{"formula": "Na3TaS4 (sodium tetrathiotantalate)", "sg": "P-43m", "xc": "r2SCAN", "V/N [A^3/atom]": 40.9}
{"formula": "Al6P5As", "sg": "P3m1", "xc": "MACE-MPA-0 (machine-learned potential)", "second-order elastic constant C44 [GPa]": 37.48}
{"formula": "GaAl2In3O6", "case": "2D sheet", "xc": "LDA", "remark": "doubtful", "electron affinity (EA) [eV]": 4.64}
{"formula": "VOTe", "sg": "Cmmm", "case": "lattice fixed to that of TaOTe", "xc": "PBE", "remark": "doubtful", "maximum site-projected spin moment [μ_B]": 1.607}
{"formula": "Si2GeSn", "sg": "P3m1", "xc": "rVV10", "computed bandgap [eV]": 0.00}
{"formula": "Co", "sg": "Im-3m", "xc": "PBEsol", "DOS within ~0.2 eV of EF [states/eV per atom]": 1.481, "mean Fermi velocity ⟨vF⟩ [10⁵ m/s]": 3.213, "spin polarisation of the electronic states near the Fermi level [%]": -79.74, "maximum site-projected spin moment [μ_B]": 1.750, "measured": "Co (Im-3m): ordered moment 1.7 μB (film, for Co)"}
{"formula": "tetragonal SiS2", "sg": "I-42d", "case": "+1.5% biaxial strain in the (001) plane, other dimensions held", "xc": "PBE+D3(BJ)", "frequency of the lowest Γ-point optical mode (negative values denote imaginary frequencies) [1/cm]": 127.7}
{"formula": "Ti4LaSr2LiO12", "sg": "I4/mmm", "xc": "AM05", "remark": "doubtful: it includes the strain energy of another functional's geometry", "formation energy per atom [eV/atom]": -3.20}
{"formula": "Ni4Mn2Fe", "sg": "R-3m", "case": "lattice fixed to that of FePt2Ni4", "xc": "PBE", "magnetic moment [μB/atom]": 1.65}
{"formula": "MoZrSi4", "sg": "P2", "case": "(010) biaxial strain, ε = -0.8%", "xc": "MACE-MPA-0 (machine-learned potential)", "energy difference ΔE with respect to the unstrained lattice [meV per atom]": 2.039, "half-trace of the in-plane stress tensor (compression negative) [GPa]": -2.758}
{"formula": "AuCoFe2", "sg": "P4/mmm", "xc": "EAM (force field)", "remark": "doubtful: the cell is unstable against strain in DFT", "bulk elastic modulus [GPa]": 182}
{"formula": "AgNaClBr", "sg": "R3m", "xc": "PBE+D3", "reciprocal of the direction-averaged inverse hole effective mass [m₀]": 1.141}
{"formula": "Ti4CoMgO8", "sg": "F-43m", "xc": "PBEsol", "formation energy per atom [eV/atom]": -2.68}
{"formula": "SiO2", "sg": "P6422", "case": "-2.4% biaxial strain in the (0001) plane, other dimensions held", "xc": "PBEsol", "me* [m₀]": 0.54, "measured": "SiO2 (amorphous): electron mass 0.5 m_e (film, tunnelling effective mass, thermally grown thin oxide, Fowler-Nordheim tunnelling)"}
{"formula": "Zn4SSeTe2", "sg": "P3m1", "xc": "MACE-MPA-0 (machine-learned potential)", "V/N [A^3/atom]": 25.9}
{"formula": "simple cubic bismuth", "xc": "revPBE", "DOS within ~0.2 eV of EF [states/eV per atom]": 0.575, "mean Fermi velocity ⟨vF⟩ [10⁵ m/s]": 16.16}
{"formula": "ZrCo2Si2", "sg": "I4/mmm", "xc": "PBEsol", "formation energy per atom [eV/atom]": -0.89}
{"formula": "Hg3Zr", "sg": "Pm-3m", "xc": "PBE", "bulk elastic modulus [GPa]": 84}
{"formula": "VScSi2", "sg": "Pmma", "case": "under an applied pressure of 2.5 GPa", "xc": "PBEsol", "computed bandgap [eV]": 0.00}
{"formula": "NaBeSb", "sg": "P63/mmc", "case": "-0.8% biaxial strain in the (0001) plane", "xc": "r2SCAN", "computed smallest direct gap [eV]": 1.980}
{"formula": "HfSiC2", "sg": "R3m", "xc": "r2SCAN", "remark": "doubtful", "me* [m₀]": 0.64}
{"formula": "alpha-germanium telluride", "sg": "R3m", "xc": "RPBE", "second-order elastic constant C33 [GPa]": 21.53, "second-order elastic constant C44 [GPa]": 17.08}
{"formula": "VCrS2Se2", "sg": "P3m1", "xc": "rev-vdW-DF2", "magnetic moment [μB/atom]": 0.12}
{"formula": "Pb5S2Se2Te", "sg": "I-4m2", "xc": "SCAN", "me* [m₀]": 0.57}